Simulation summary

Al2AsSb (R3m), +2% biaxial strain in the (11-20) plane by DFT-PBE -> cell volume per atom 28 Å^3/atom
CoAgNi (P3m1), -2.25% uniaxial deformation along [0001], cell otherwise fixed by MACE-MPA-0 (machine-learned potential) -> E_strained − E_unstrained 5.454 meV/atom, uniaxial normal stress (compression negative) -5.967 GPa
CsFePO4 (Pna21) by PBE+U -> E_f -2.4 eV per atom
Sr2FeNbO6 (P4/mmm) by MACE-MPA-0 (machine-learned potential) -> cell volume per atom 13 Å^3/atom
alpha-NaOH (Cmcm), -0.5% uniaxial strain along [100] by DFT-PBE -> cell volume per atom 11 Å^3/atom; vs lab value: unstrained NaOH (P21/m): volume = 10.98 Å³/atom (diffraction)
Sr2HfNbO6 (P4/mmm), pressure: 3 GPa by DFT-r2SCAN -> volume strain εV -1.591 %
GeSe, 2D sheet by DFT-PBE -> ionisation energy 4.5 eV
delafossite CuInO2 (R-3m), -2% strain applied along the [0001] axis by PET-OMat-S+D3(BJ) (machine-learned potential) -> lowest zone-centre optic mode frequency (negative when imaginary) 129.2 cm⁻¹
Ti4AlC2As (P-6m2) by DFT-r2SCAN -> density of electronic states g(E) within roughly 0.2 eV on either side of the Fermi level 0.539 states/eV per atom
Zn5HgS6 (P3m1), using the Cd5HgS6 cell parameters by DFT-PBEsol -> CBM effective mass 0.09 m_0
Na4CuPdF8 (P-1), under biaxial strain of -1.2% in the (001) plane by DFT-PBEsol -> cell volume per atom 13 Å^3/atom
zinc blende AlSb, +1% strain applied along the [111] axis by DFT-HSE06 (remark: doubtful: the k-points may have missed a band edge, or a crossing of bands) -> computed band gap 1.7 eV; vs lab value: unstrained AlSb (zincblende, F-43m): band gap = 1.58 eV (300 K)